DFT results

Task: estimate the r2SCAN+U result for Cs2PbMnF6 (space group P63/mmc).
Answer: atomic volume 20 A^3/atom

Q: What does r2SCAN give for MnNaTe2 (space group P312)?
A: The largest local moment is 4.38 Bohr magnetons, the saturation magnetization is 0.43 T, the magnitude of the spin polarisation of the Fermi-level density of states is 100 % and the FM stabilisation energy against the most favourable competing order is 30 meV per magnetic atom.

Q: What does r2SCAN give for Mo4SnS8 (space group F-43m)?
A: The formation enthalpy is -0.8 eV per atom.

Task: estimate the r2SCAN result for K2CN2 (space group C2/m).
Answer: magnetization M 0.0 Bohr magnetons per atom

Task: estimate the HSE06 result for (C3H3N3)2(I2) (space group C2/m).
Answer: theoretical band-gap energy 3.6 eV

Task: estimate the r2SCAN result for Be2Ga2O5 (space group C2/c).
Answer: theoretical E_g (direct) 4.70 eV

Task: estimate the HSEsol result for half-Heusler BiMgLi (space group F-43m).
Answer: atomic volume 25 A^3/atom

Q: What does r2SCAN give for CoFeKAs2 (space group P4/nmm)?
A: The theoretical band-gap energy is 0.0 eV.

Q: What does r2SCAN give for calcite-type GaBO3?
A: The B_0 is 215 GPa.

Task: estimate the HSE06 result for rock-salt EuO.
Answer: atomic volume 17 A^3/atom
In the lab, EuO (Fm-3m) shows a volume of 17.01 Å³/atom (diffraction).

Task: estimate the PBE result for InScCs2Se4 (space group Fddd).
Answer: magnetization M 0.0 Bohr magnetons per atom

Task: estimate the r2SCAN result for Y3CHSe2 (space group P63/mmc).
Answer: calculated density 5.53 g/cc and formation energy ΔE_cp relative to the most competing phases 8 meV per atom

Task: estimate the r2SCAN result for Co2ThSi2 (space group I4/mmm).
Answer: calculated density 8.62 g/cc, formation energy ΔE_cp relative to the most competing phases -103 meV per atom, cohesive energy E_c 5.69 eV per atom and total DOS at the Fermi energy 0.52 per eV per atom

Task: estimate the optB86b-vdW result for SnCl2 (space group P31m).
Answer: atomic volume 26 A^3/atom
In experiments on SnCl2 (Pnma), the volume is 26.49 Å³/atom (diffraction).

Q: What does r2SCAN give for Ru5FeSc2B2 (space group P4/mbm)?
A: The formation enthalpy is -0.5 eV per atom.

Task: estimate the PBE result for Cu2MgLa (space group P6_3/mmc).
Answer: formation enthalpy -0.2 eV per atom